First-principles data

DFT (PBEsol) gives marcasite-type RuP2 (Pnnm) (at 4 GPa) a lattice parameter along the a axis of 5.088 Å, a unit-cell parameter b of 5.848 Å, a lattice parameter c of 2.840 Å, a ρ of 6.408 g/cm^3, an average nearest-neighbor distance of 2.260 Å and a minimum distance from Ru to its nearest neighbors of 2.324 Å. Experiment gives RuP2 (Pnnm) a = 5.117, b = 5.891, c = 2.871 Å (diffraction, on the paper's own axes). Experiment gives RuP2 (loellingite, Pnnm) at ambient pressure a density of 6.26 g/cm³ (298 K).
DFT (r2SCAN) predicts that orthorhombic KNaNiF4 (Fmm2) (-1% equibiaxial strain in (110)) has a net magnetization of 0.00 μB per atom.
GLLB-SC gives an ultrathin sheet of ordered InCl0.5Br0.5 an orientationally averaged effective hole mass (harmonic average) of 0.699 mₑ.
PW91 predicts that rhombohedral ZrTaC2 (R-3m) has a density of states N(E) averaged over approximately E_F ± 0.2 eV of 0.282 states/eV per atom and a mean Fermi velocity ⟨v_F⟩ of 7.268 10⁵ m/s.
MACE-MPA-0 (machine-learned potential) predicts that GeSn2N4 (P21/m) (remark: without LO-TO splitting) has a maximum zone-center phonon frequency (no LO-TO splitting) of 747 cm-1.
DFT (PBEsol) gives GeSiO4 (P321) (+2% uniaxial strain along [0001]) a calculated band gap E_g of 3.55 eV.
DFT (LDA) predicts that ScBa2NbO6 (P4/mmm) (-0.8% biaxial strain in the (001) plane) has an energy relative to the unstrained structure of 2.363 meV per atom and a mean biaxial stress (tension positive) of -3.260 GPa.
HSE03 gives trigonal ordered CuBr0.5I0.5 (P3m1) a calculated band gap E_g of 1.98 eV.
PET-OMAD-S (machine-learned potential) gives trigonal TaHfC2 (P-3m1) a stiffness matrix element C44 of 117.2 GPa, a ν (Hill average) of 0.254, a polycrystalline P-wave velocity of 5.865 km/s, a transverse sound velocity v_t of the polycrystalline aggregate of 3.368 km/s and an elastic Debye temperature θ_D of 484.6 K.
PET-MAD-S 1.6+D3(BJ) (machine-learned potential) predicts that orthorhombic ordered Hf0.25Zr0.75O2 (Pmm2) (-1.6% equibiaxial strain in (100)) has an energy relative to the unstrained structure of 5.750 meV per atom and a mean biaxial stress (tension positive) of -5.354 GPa.
DFT (PBEsol) predicts that monoclinic Hf2TiVO8 (Cm) has a largest on-site spin moment of 0.914 μ_B.
DFT (LDA) gives Pb2OSe (P-4m2) a cell volume per atom of 22.4 Å³ per atom.
DFT (PBEsol) predicts that CsPbI2Br (Pmmm) (started as Pmmm) has a formation energy of -1.23 eV atom⁻¹.
rev-vdW-DF2 predicts that rhombohedral TiNbN2 (R-3m) has a cell volume per atom of 10.2 Å³ per atom.
DFT (PBEsol) gives hexagonal Ni2AsBr (P-6m2) a density of states N(E) averaged over approximately E_F ± 0.2 eV of 0.693 states/eV per atom and a mean Fermi velocity ⟨v_F⟩ of 3.341 10⁵ m/s.
PBE+U predicts that tetragonal ordered Cs1.5K0.5MnF6 (P-4m2) has a net magnetization of 0.33 μB per atom.